## HfO2 (Pbca, #61), (001) face, slab thickness = 15.2 Å
r²SCAN results
EA: 3.3 eV
experimental value: HfO2 (phase not stated): electron affinity = 2.7 eV

## SnPt2SSe5 (Cm, #8), atomically thin sheet, layer count 1
PBE+D3(BJ) results
remark: doubtful
EA: 4.6 eV

## Bi2SbGaTe6 (Cm, #8), atomically thin sheet, layer count 1
rev-vdW-DF2 results
remark: doubtful
EA: 5.0 eV

## GeSe2 (I-42d, #122), (110) face, slab thickness = 10.7 Å
LDA results
EA: 5.0 eV

## ordered Ga0.25Al0.75P0.25As0.75 (Cm, #8), (010) face, slab thickness = 8.0 Å
r²SCAN results
EA: 4.1 eV

## nadorite (PbSbO2Cl), (100) face, slab thickness = 5.7 Å
HSE results
EA: 4.0 eV

## zinc-blende InSb (F-43m), (110) surface, 14.1 Å film
GGA-PBEsol results
EA: 4.1 eV
experimental value: electron affinity = 4.59 eV (single crystal, (110) face, photoelectric threshold minus gap)

## Bi2Sb2S3Te3 (Cm), sheet, 1 layer
HSE results
remark: doubtful
EA: 4.6 eV

## La2ScAlO6 (R-3), (11-20) surface, 11.1 Å film
r²SCAN results
EA: 1.9 eV

## matlockite-type BaFCl, (100) face, slab thickness = 8.9 Å
HSE06@PBE results
EA: 1.0 eV

## Cd2P3I (C2/c), (001) surface, 3.7 Å film
SCAN results
EA: 3.5 eV

## ZnTe, (110) face, slab thickness = 8.5 Å
LDA results
EA: 3.4 eV
experimental value: ZnTe (F-43m): electron affinity = 3.5 eV (approximate value)

## HfSn3Se3S5, sheet
GGA-PBEsol results
EA: 5.8 eV

## Ga2CS (R3m, #160), (11-20) face, slab thickness = 5.3 Å
GGA-PBEsol results
EA: 4.6 eV

## ordered GaAs0.5Sb0.5 (R3m, #160), (11-20) face, slab thickness = 10.4 Å
GGA-PBEsol results
EA: 4.1 eV

## Al6As4SbP (Cm), (010) surface, 6.1 Å film
LDA results
EA: 5.2 eV

## Sn2SO, atomically thin sheet
HSE results
remark: doubtful
EA: 3.3 eV

## GaSb, (110) face, slab thickness = 10.8 Å
GGA-PBEsol results
EA: 4.1 eV
experimental value: electron affinity = 4.06 eV (single crystal, (110) face, photoelectric threshold minus gap)

## α-SnSe (Pnma), sheet, 3 layers
HSE06@PBE results
EA: 3.4 eV
experimental value: SnSe (orthorhombic (GeS-type, Pnma)): electron affinity = 4.03 eV ((100) face, photoemission plus optical absorption)

## chalcopyrite LiGaTe2, (110) face, slab thickness = 9.1 Å
GGA-PBE results
EA: 3.8 eV

## Cd2Zn2SeTe3 (R3m), (11-20) surface, 11.1 Å film
GGA-PBE results
EA: 4.0 eV

## CaH2O2 (P-3m1), sheet, 3 layers
revPBE+D3(BJ) results
EA: 1.0 eV

## Hf2TiS6 (C2/m), sheet, 2 layers
GGA-PBE results
EA: 5.6 eV

## PbF2, (001)-oriented film, film thickness ~8 Å
HSE results
EA: 1.7 eV